DFT (PBE) predicts that LaTi2Be9 (No. 166) has a volume of 12 Å³/atom.
DFT (r2SCAN) gives ordered Ba0.5Sr0.5CrO2 (No. 123) a net magnetic moment of 0.0 μB/atom.
DD-r2SCANH with spin-orbit coupling gives Fr2PaOF5 (I4mm) an excess of the least direct gap over the band gap by DD-r2SCANH of 0.02 eV.
DFT (r2SCAN) predicts that Cs2IrH5 (No. 123) has a volume of 20 Å³/atom.
r2SCAN+U gives RbFeF3 (No. 2) a largest atomic moment of 3.44 μB, a magnetisation of 0.30 T and a lead of parallel spins over the best other order of -18 meV per magnetic atom. Experiment gives RbFeF3 (Pm-3m) an ordered moment of 4.6 μB (for Fe). Experiment gives RbFeF3 (phase not stated) a saturation moment per atom of 0.103 μB (1.46 K, weak spontaneous moment).
DFT (r2SCAN) gives Fe2CoNi (No. 123) a density of 8.33 g/cm³, an energy above competing phases of 71 meV/atom, a cohesive energy of 4.77 eV/atom and a states at Fermi level of 0.85 per eV per atom.
DFT (r2SCAN) gives YZr3Si4 (No. 51) a theoretical band gap of 0.0 eV.
GW (G0W0@r2SCAN) gives hieratite (K2SiF6) a theoretical band gap of 13.0 eV. Measurements on it find an optical gap of 9.6 eV (powder, 7.3 K, exciton peak in synchrotron VUV luminescence excitation spectrum).
DD-r2SCANH with spin-orbit coupling predicts that YPaO4 (No. 123) has a theoretical band gap of 4.6 eV.
hybrid DFT (HSE06) predicts that RuSb2Te (No. 2) has a theoretical least direct gap of 0.58 eV. In experiments on RuSb2Te (skutterudite, Im-3), the band gap is 1.2 eV.
RPBE gives Yb3Ga4Al5 (No. 123) (compare: mixture) a volume in RPBE of 19.56 Å³ per atom and a formation energy in RPBE of -0.340 eV per atom.
r2SCAN+rVV10 predicts that CsBrCl2 (No. 205) has a density of 3.22 g/cm³, an energy above competing phases of 34 meV/atom and a cohesive energy of 2.53 eV/atom.